DFT results

Formula & Space group & System & Theory & Remark & Result & experimental value \\
\hline
Ru$_{2}$CoNi$_{2}$Al$_{5}$ & P4/mmm & (110) surface plane, 8.3-Å-thick slab & HSE06 hybrid DFT & - & magnetic moment per atom 0.09 μB per atom & - \\
BaMg$_{6}$Zn$_{4}$ & P$\bar{6}$m2 & - & r2SCAN+SOC & - & average volume per atom 21.8 Å^3/atom & - \\
Fr2NaFeCl6 & Fm-3m & neutral O interstitial, 30-atom cell & r2SCAN meta-GGA & - & largest host-atom relaxation distance 0.304 Å & - \\
GeAl$_{2}$O$_{4}$ & Ama2 & neutral $\mathrm{Ge_{i}}$ center, supercell of 42 atoms & HSE06 hybrid DFT & - & calculated largest gap near E$_{F}$ 2.485 eV; calculated highest occupied to lowest unoccupied eigenvalue gap 2.485 eV & - \\
Bf-TiB & - & (100) surface plane, 8.1-Å-thick slab & r2SCAN meta-GGA & - & mean nearest-neighbor separation 2.028 Å; film thickness (nucleus to nucleus) 6.470 Å; closest atom–atom distance 1.730 Å & - \\
InGa$_{2}$As$_{2}$Sb & Cm & - & DFT (PBEsol) & - & formation enthalpy -0.20 eV per atom & - \\
TiPdCuIn & F$\bar{4}$3m & - & DFT (PBEsol) & - & C$_{44}$ 81.44 GPa; isotropic Poisson ratio (VRH) 0.388 & - \\
HfSbTe & Immm & (100) surface, 5.8 Å film & TM & doubtful: it includes the strain energy of another functional's geometry & γ$_{surf}$ 1.18 J m-2 & - \\
Zr$_{3}$Ag$_{5}$ & P4/mmm & - & DFT (PBEsol) & - & bulk modulus 112 GPa & - \\
CoGaGe & Pnma & - & DFT-LDA & - & density of electronic states g(E) within roughly 0.4 eV on either side of the Fermi level 0.586 states/eV per atom & - \\
Pt$_{2}$AuAg$_{8}$ & C2/m & (100) surface plane, 14.0-Å-thick slab & r2SCAN meta-GGA & - & mean nearest-neighbor separation 2.780 Å; film thickness (nucleus to nucleus) 13.06 Å; closest atom–atom distance 2.674 Å & - \\
GeSe2 & I-42d & neutral Ge vacancy, 30-atom cell & r2SCANh & - & calculated largest gap near E$_{F}$ 2.591 eV; calculated highest occupied to lowest unoccupied eigenvalue gap 2.591 eV & undoped GeSe2 (amorphous): optical gap 2.18 eV (298 K, Tauc gap) \\
Nb$_{6}$ZrV$_{2}$Cr$_{3}$ & Cmmm & - & SOGGA11 & doubtful: it includes the strain energy of another functional's geometry & alloy formation enthalpy from the P4/mmm parent compounds Nb$_{2}$VCr and Nb$_{2}$ZrCr 27.10 meV atom⁻¹ & - \\
Sc₂Hf₂CoIrCu₂ & P4̄m2, #115 & - & DFT (PBEsol) & - & density of electronic states g(E) within roughly 0.4 eV on either side of the Fermi level 0.735 states/eV per atom; alloy formation enthalpy from the F$\bar{4}$3m parent compounds ScHfIrCu and ScHfCoCu 1.582 meV atom⁻¹ & - \\
Y$_{3}$IrAg$_{2}$ & P$\bar{3}$m1 & (10$\bar{1}$0) surface plane, 8.6-Å-thick slab & vdW-DF3-opt2 & - & workfunction 3.61 eV & - \\
clinopyroxene CaZnGe$_{2}$O$_{6}$ & C2/c & (001) surface plane, 5.2-Å-thick slab & HSE06 hybrid DFT & - & electron affinity 3.44 eV & - \\
La$_{3}$RuTe & C2/m & $\mathrm{Cl_{Te}}$ center, substituted fraction x = 1/6 & r2SCAN+rVV10+SOC & doubtful: the cells may differ in a second way, such as a distortion that only some of them made, so their differences needn't come from the stated change & density of electronic states g(E) within roughly 0.4 eV on either side of the Fermi level 0.704 states/eV per atom & - \\
Au2AgZn4 & R-3m & (0001) surface, 13.8 Å film & r2SCAN meta-GGA & - & mean nearest-neighbor separation 2.591 Å; film thickness (nucleus to nucleus) 11.97 Å; closest atom–atom distance 2.550 Å & - \\
Mg$_{2}$PdIn & P4/mmm & - & HSE06 hybrid DFT & - & density of electronic states g(E) within roughly 0.4 eV on either side of the Fermi level 0.256 states/eV per atom & - \\
AuCu & Pm$\bar{3}$m & - & r2SCAN meta-GGA & - & average volume per atom 14.5 Å^3/atom & AuCu (P4/mmm): volume 14.39 Å³/atom (diffraction) \\
YNi$_{2}$Al$_{2}$ & I4/mmm & neutral $\mathrm{Al_{Ni}}$ center (4-fold site), supercell of 30 atoms & HSE12s & - & density of electronic states g(E) within roughly 0.4 eV on either side of the Fermi level 0.533 states/eV per atom & - \\
AgIn & P6/mmm & (10$\bar{1}$0) surface plane, 18.1-Å-thick slab & r2SCAN+SOC & doubtful: it includes the strain energy of another functional's geometry & γ$_{surf}$ 0.56 J m-2 & - \\
ordered In$_{0.5}$Al$_{0.5}$As & P3m1 & (11$\bar{2}$0) surface plane, 4.1-Å-thick slab & r2SCAN meta-GGA & - & electron affinity 3.56 eV & - \\
Mg$_{14}$NiSn & P$\bar{6}$m2 & neutral $\mathrm{V_{Mg}}$ center (next to 10 Mg and 2 Sn), relative to the pure elements, supercell of 32 atoms & DFT (PBEsol) & - & formation enthalpy 0.83 eV & - \\
V4WIr5 & P4/mmm & (101) surface, 10.8 Å film & r2SCAN meta-GGA & doubtful: the cells may differ in a second way, such as a distortion that only some of them made, so their differences needn't come from the stated change & γ$_{surf}$ 3.00 J m-2 & - \\
BaNi2Si & - & (100) film, about 10 Å thick & optB88-vdW & - & density of electronic states g(E) within roughly 0.2 eV on either side of the Fermi level 0.583 states/eV per atom & - \\
SrAs2SeS3 & P1 & - & HSE06 hybrid DFT & - & alloy formation enthalpy from the P1 parent compounds SrAs$_{2}$S$_{4}$ and SrAs$_{2}$Se$_{4}$ -4.797 meV atom⁻¹ & - \\
MnCo$_{5}$ & Amm2 & - & DFT (PBEsol) & doubtful & density of electronic states g(E) within roughly 0.4 eV on either side of the Fermi level 1.319 states/eV per atom; spin polarisation near the Fermi level -7.44 %; largest atomic spin magnetic moment 1.407 μB & - \\
Zr$_{3}$TaSe$_{8}$ & C2/m & - & r2SCAN+D3(BJ) & - & mean layer spacing 6.199 Å & - \\
MgZn2-type CaCd$_{2}$ & - & (10$\bar{1}$0) surface plane, 15.4-Å-thick slab & HSE06 hybrid DFT & - & density of electronic states g(E) within roughly 0.2 eV on either side of the Fermi level 0.422 states/eV per atom & - \\
KBr3 & P-1 & (010) surface, 12.3 Å film & HSE06 hybrid DFT & - & calculated band gap 1.83 eV & - \\
Li$_{2}$SrSe$_{2}$ & P$\bar{3}$m1 & - & MACE-MPA-0 (machine-learned potential) & - & C$_{44}$ 27.18 GPa; isotropic Poisson ratio (VRH) 0.220; longitudinal sound speed in the polycrystalline material 4.475 km s⁻¹; speed of sound (shear waves, polycrystal) 2.682 km s⁻¹; Debye temperature from elastic wave velocities 307.4 K & - \\